Calculated properties

Formula; Space group; Case; Method; Result; experiment
rhombohedral In2PAs; R3m; Ge-for-In substitution (Ge(In)) (next to 1 As and 3 P), 1 in 14; GGA-PBE; "lattice parameter along the a axis 4.288 Å; unit-cell parameter c 21.02 Å; ⟨d⟩ from the doped site to its 4 NNs 2.490 Å; ΔV/V (per-atom volumes) -0.787 %"; -
NaMnO2; P2/c; Zn substituting for Mn, 1 in 8; GGA-PBE; "lattice parameter along the a axis 2.882 Å; unit-cell parameter b 6.353 Å; unit-cell parameter c 5.625 Å; ⟨d⟩ from the doped site to its 4 NNs 2.022 Å; ΔV/V (per-atom volumes) -0.208 %"; -
KNaSb2O6; R3; -; GGA-PBE; "lattice parameter along the a axis 5.439 Å; unit-cell parameter c 17.86 Å"; -
orthorhombic MgCaAsBr; Pmm2; -; GGA-PBE; "lattice parameter along the a axis 4.586 Å; unit-cell parameter b 4.758 Å; unit-cell parameter c 6.141 Å"; -
tetragonal Ti2CTe2; I4/mmm; -; rev-vdW-DF2; "lattice parameter along the a axis 4.134 Å; unit-cell parameter c 13.06 Å; volumetric mass density 5.401 g/cm3; mean distance to the closest neighbouring atom 2.380 Å; avg. interlayer spacing 6.530 Å"; -
tetragonal TiPbO3; -; under +0.5% of biaxial strain in the (001) plane; GGA-PBE; "lattice parameter along the a axis 3.861 Å; unit-cell parameter c 4.723 Å"; unstrained TiPbO3 (tetragonal perovskite, P4mm): a = 3.902, c = 4.143 Å
tetragonal NiFeN; P4/mmm; -; GGA-PBE; "lattice parameter along the a axis 2.794 Å; unit-cell parameter c 3.729 Å"; a = 2.83, c = 3.713 Å (filled-up AuCu I type (tP3))
trigonal AlGaN2; P3m1; Ge-for-Al substitution (Ge(Al)) (site 1 of 3), 1 in 12; GGA-PBE; "lattice parameter along the a axis 3.183 Å; unit-cell parameter c 15.50 Å; ⟨d⟩ from the doped site to its 4 NNs 1.959 Å; ΔV/V (per-atom volumes) 1.247 %"; -
β-CuCl; -; -; GGA-PBE; "lattice parameter along the a axis 3.818 Å; unit-cell parameter c 6.325 Å; volumetric mass density 4.117 g/cm3; mean distance to the closest neighbouring atom 2.332 Å; mean nearest-neighbour (NN) distance of chlorine for a coordination number of 4 2.350 Å"; "a = 3.91, c = 6.42 Å (wurtzite, high-temperature phase); CuCl (γ, zincblende, F-43m): density 4.14 g/cm³"
hexagonal Zn3LaSi2; P6/mmm; -; GGA-PBEsol; "lattice parameter along the a axis 5.545 Å; unit-cell parameter c 3.972 Å; volumetric mass density 6.142 g/cm3; mean distance to the closest neighbouring atom 2.659 Å; mean nearest-neighbour (NN) distance of lanthanum for a coordination number of 18 3.341 Å"; -
Ga5P2As3; Cm; Si substituting for Ga (site 1 of 5), 1 in 15; GGA-PBEsol; "lattice parameter along the a axis 6.878 Å; unit-cell parameter b 3.941 Å; unit-cell parameter c 16.14 Å; ⟨d⟩ from the doped site to its 4 NNs 2.337 Å; ΔV/V (per-atom volumes) 0.216 %"; -
zinc-blende AlAs; F-43m; Si substituting for As, 1 in 16; GGA-PBE; "lattice parameter along the a axis 5.735 Å; ⟨d⟩ from the doped site to its 4 NNs 2.440 Å; ΔV/V (per-atom volumes) 0.091 %"; -
NbN; -; (10-10) film, about 8 Å thick; GGA-PBE; "lattice parameter along the a axis 2.982 Å; unit-cell parameter b 5.566 Å; mean distance to the closest neighbouring atom 2.155 Å; thickness between the outermost atoms 6.432 Å"; -
antiperovskite SnCa3O; Pm-3m; -; GGA-PBEsol; "lattice parameter along the a axis 4.779 Å; volumetric mass density 3.878 g/cm3; mean distance to the closest neighbouring atom 2.588 Å; mean nearest-neighbour (NN) distance of tin for a coordination number of 12 3.380 Å"; a = 4.83 Å (cubic antiperovskite)
rhombohedral GaBiO3; R3c; -; GGA-PBE; "lattice parameter along the a axis 5.595 Å; unit-cell parameter c 13.96 Å; volumetric mass density 8.602 g/cm3; mean distance to the closest neighbouring atom 2.032 Å; mean nearest-neighbour (NN) distance of bismuth for a coordination number of 6 2.413 Å"; -
AuCoAs2; P-3m1; -; GGA-PBE; "lattice parameter along the a axis 3.851 Å; unit-cell parameter c 5.348 Å; volumetric mass density 9.810 g/cm3; mean distance to the closest neighbouring atom 2.493 Å; minimum atomic pair distance r_min 2.433 Å"; -
SnSiC2; P63mc; P substituting for C (next to 3 Si and 1 Sn), 1 in 16; GGA-PBE; "lattice parameter along the a axis 3.385 Å; unit-cell parameter c 11.14 Å; ⟨d⟩ from the doped site to its 4 NNs 2.351 Å; ΔV/V (per-atom volumes) 3.517 %"; -
orthorhombic CoZrH3; Cmcm; -; GGA-PBEsol; "lattice parameter along the a axis 3.519 Å; unit-cell parameter b 10.26 Å; unit-cell parameter c 4.231 Å; volumetric mass density 6.662 g/cm3; mean distance to the closest neighbouring atom 1.729 Å; minimum atomic pair distance r_min 1.593 Å"; a = 3.527, b = 10.463, c = 4.343 Å (powder, 298 K, diffraction, on the paper's own axes), density 6.5 g/cm³
tetragonal Ni3PtSi8; P4/mmm; Pd-for-Ni substitution (Pd(Ni)) (site 1 of 2), 1 in 6; GGA-PBE; "lattice parameter along the a axis 3.972 Å; unit-cell parameter c 11.05 Å; ⟨d⟩ from the doped site to its 8 NNs 2.489 Å; ΔV/V (per-atom volumes) 2.572 %"; -
cuprite (Cu2O); -; N-for-O substitution (N(O)), 1 in 8; GGA-PBE; "lattice parameter along the a axis 4.291 Å; ⟨d⟩ from the doped site to its 4 NNs 1.816 Å; ΔV/V (per-atom volumes) -0.534 %"; -
C40 Sn2Hf; -; Ti-for-Hf substitution (Ti(Hf)), 16.7% Ti; r²SCAN; "lattice parameter along the a axis 5.496 Å; unit-cell parameter c 7.596 Å; ⟨d⟩ from the doped site to its 10 NNs 3.080 Å; ΔV/V (per-atom volumes) -0.995 %"; -
CaPbMo2O8; I-4; Cl substituting for O (site 1 of 2), 6.25% Cl; r²SCAN; "lattice parameter along the a axis 5.436 Å; unit-cell parameter c 11.95 Å; mean distance between the dopant and the closest atom 2.407 Å; ΔV/V (per-atom volumes) 5.072 %"; -
MgAl2O4; R3m; Ge substituting for Al (6-fold site), 25% Ge; GGA-PBEsol; "lattice parameter along the a axis 5.833 Å; unit-cell parameter c 14.28 Å; ⟨d⟩ from the doped site to its 6 NNs 2.066 Å; ΔV/V (per-atom volumes) 5.948 %"; -
Zn4CdS5; I-4m2; -; GGA-PBEsol; "lattice parameter along the a axis 3.844 Å; unit-cell parameter c 27.46 Å"; -
trigonal GaInSb2; P3m1; -; GGA-PBEsol; "lattice parameter along the a axis 4.454 Å; unit-cell parameter c 7.351 Å; volumetric mass density 5.628 g/cm3; mean distance to the closest neighbouring atom 2.698 Å; minimum atomic pair distance r_min 2.658 Å"; -
B2 AlNi; -; In-for-Al substitution (In(Al)), 1 in 16; GGA-PBE; "lattice parameter along the a axis 2.912 Å; ⟨d⟩ from the doped site to its 8 NNs 2.607 Å; ΔV/V (per-atom volumes) 1.955 %"; -
orthorhombic Ti3ZrO8; C222; In-for-Ti substitution (In(Ti)) (site 1 of 2), 1 in 9; GGA-PBEsol; "lattice parameter along the a axis 5.456 Å; unit-cell parameter b 10.04 Å; unit-cell parameter c 5.417 Å; ⟨d⟩ from the doped site to its 6 NNs 2.149 Å; ΔV/V (per-atom volumes) 2.557 %"; -
monoclinic CrNaO2; C2/m; -; GGA-PBE; "lattice parameter along the a axis 5.136 Å; unit-cell parameter b 3.018 Å; unit-cell parameter c 5.652 Å"; -
orthorhombic AuAgS; Cmcm; -; GGA-PBEsol; "lattice parameter along the a axis 4.461 Å; unit-cell parameter b 7.171 Å; unit-cell parameter c 7.462 Å; volumetric mass density 9.375 g/cm3; mean distance to the closest neighbouring atom 2.387 Å; minimum atomic pair distance r_min 2.371 Å"; AuAgS (petrovskaite): density 9.44 g/cm³ (X-ray density)
monoclinic Sn2Ti3Sb2; C2/m; -; GGA-PBEsol; "lattice parameter along the a axis 13.55 Å; unit-cell parameter b 4.215 Å; unit-cell parameter c 5.549 Å; volumetric mass density 6.774 g/cm3; mean distance to the closest neighbouring atom 2.779 Å; conventional unit cell angle β 105.0 °"; -
rhombohedral ZnGaInO4; R3m; -; LDA; "lattice parameter along the a axis 3.278 Å; unit-cell parameter c 25.48 Å; volumetric mass density 6.596 g/cm3; mean distance to the closest neighbouring atom 1.961 Å; minimum atomic pair distance r_min 1.892 Å"; ZnGaInO4 (R-3m): density 6.1 g/cm³ (single crystal, epitaxial film, X-ray reflectivity)
trigonal GaInSbAs; P3m1; -; LDA; "lattice parameter along the a axis 4.252 Å; unit-cell parameter c 7.091 Å; volumetric mass density 5.701 g/cm3; mean distance to the closest neighbouring atom 2.585 Å; minimum atomic pair distance r_min 2.550 Å"; -